rVV10 predicts that NiO2 (nickel dioxide) (space group P63mc) (biaxially strained by +1.5% in the (0001) plane) (remark: doubtful: it relaxed to a cell whose proportions differ from the given one's by over 8%; without LO-TO splitting) has a highest Γ-point phonon frequency of 612 cm^-1. GGA-PBEsol predicts that Ta2Nb2Ru (space group I4/mmm) has a ρ0λ within the basal plane of 7.778 10⁻¹⁶ Ω m², a ρ0λ along c of 20.99 10⁻¹⁶ Ω m², a Poisson's ratio (Voigt–Reuss–Hill average) of 0.338, a longitudinal sound velocity vl (polycrystalline) of 5.077 km/s, a polycrystalline shear wave velocity of 2.512 km/s and a Debye characteristic temperature from elastic data of 328.9 K. HSE predicts that Al5P2AsN2 (space group I-4m2) (under 6 GPa pressure) has a calculated direct band gap of 2.477 eV. vdW-DF3-opt1 predicts that rhombohedral graphite (C) (space group R-3m) (at 1 GPa) has a cell volume per atom of 8.4 A^3/atom. As measured, C (R-3m) at ambient pressure has a volume of 8.74 Å³/atom (diffraction). mBEEF gives TiPdB (space group P-3m1) a ΔEf of -0.75 eV/atom. BEEF-vdW gives Ag2SiS3 (space group Cc) (under 8 GPa pressure) a cell volume per atom of 18.6 A^3/atom. GGA-PBEsol predicts that MnFe2Co3 (space group P4/mmm) (remark: without LO-TO splitting) has a highest Γ-point phonon frequency of 304 cm^-1. CAM-B3LYP predicts that CsRb2SbF6 (space group R3) has a lowest zone-center optical phonon frequency (negative if imaginary) of 61.52 cm^-1. GGA-PBEsol gives HfNb2N (space group P4/nmm) a K0 of 210 GPa. rev-vdW-DF2 gives ScAsS2 (space group P1) a ΔEf of -1.34 eV/atom. GGA-PBEsol gives Ag2HgGeS2TeSe (space group P1) a calculated Eg of 0.00 eV. GGA-PBEsol gives AgNiP (space group F-43m) a C44 of 21.58 GPa, an isotropically averaged Drude plasma energy of 6.574 eV, a product of resistivity and electron mean free path, averaged over directions of 7.000 10⁻¹⁶ Ω m², a Poisson's ratio (Voigt–Reuss–Hill average) of 0.407, a longitudinal sound velocity vl (polycrystalline) of 4.882 km/s and a polycrystalline shear wave velocity of 1.937 km/s. GGA-PBEsol gives RhPdAg4 (space group Pmmm) a longitudinal sound velocity vl (polycrystalline) of 4.388 km/s, a polycrystalline shear wave velocity of 2.089 km/s and a Debye characteristic temperature from elastic data of 279.4 K. TM gives ordered Ba0.2Ca0.8Te (space group C2/m) (remark: doubtful) an electron effective mass m* of 0.35 m_0. HSE gives Sc2LiCuO4 (space group R-3m) (1 + 1 superlattice) a density of 3.672 g/cc, an average nearest-neighbour interatomic distance of 1.879 Å, a cell parameter a of 3.213 Å, a cell length c of 34.04 Å, a mean Cu–neighbor distance (2 nearest neighbors) of 1.838 Å and a mean Li–neighbor distance (2 nearest neighbors) of 1.762 Å. BLYP gives La3CuGe3 (space group Imm2) (biaxially strained by -1% in the (001) plane) a density of electronic states g(E) within roughly 0.2 eV on either side of the Fermi level of 0.801 states/eV per atom.